DFT results

According to r²SCAN+rVV10, monoclinic Zn3PICl2 in Pm has a MFP below which phonons contribute 50% of κ_lat at 300 K (r²SCAN, BTE) of 26.0 nm, an isotope-pure κph at T = 300 K, averaged over directions (BTE, r2SCAN) of 1.90 W/mK, a τ_4ph⁻¹/τ_tot⁻¹ for heat-carrying modes (r2SCAN-BTE, T = 300 K) of 17 % and a highest principal lattice thermal conductivity (LTC) at 300 K from an r2SCAN phonon BTE calculation of 2.21 W/mK.
According to r²SCAN+rVV10, monoclinic WTi2S8 in P21/m has a MFP below which phonons contribute 50% of κ_lat at 300 K (r²SCAN, BTE) of 77.6 nm, an isotope-pure κph at T = 300 K, averaged over directions (BTE, r2SCAN) of 13.97 W/mK and a τ_4ph⁻¹/τ_tot⁻¹ for heat-carrying modes (r2SCAN-BTE, T = 300 K) of 10 %.
At the r2SCAN meta-GGA level, Li2UO4 in C2/m (temperature: 300) shows a MFP below which phonons contribute 50% of κ_lat at 300 K (r²SCAN, BTE) of 31.1 nm.
At the r²SCAN+rVV10 level, rock-salt KCl in Fm-3m shows a MFP below which phonons contribute 50% of κ_lat at 300 K (r²SCAN, BTE) of 12.9 nm, an isotope-pure κph at T = 300 K, averaged over directions (BTE, r2SCAN) of 7.01 W/mK, a τ_4ph⁻¹/τ_tot⁻¹ for heat-carrying modes (r2SCAN-BTE, T = 300 K) of 30 %, a highest principal lattice thermal conductivity (LTC) at 300 K from an r2SCAN phonon BTE calculation of 6.90 W/mK, a lattice thermal conductivity along the a axis at 300 K from the Boltzmann transport equation with r2SCAN of 6.90 W/mK and a r2SCAN lattice thermal conductivity κL in the b direction at 300 K from the phonon Boltzmann equation of 6.90 W/mK. Measurements on it find a thermal conductivity of 6.7 W/(m K) (295 K, experimental value quoted from Sirdeshmukh's Alkali Halides handbook).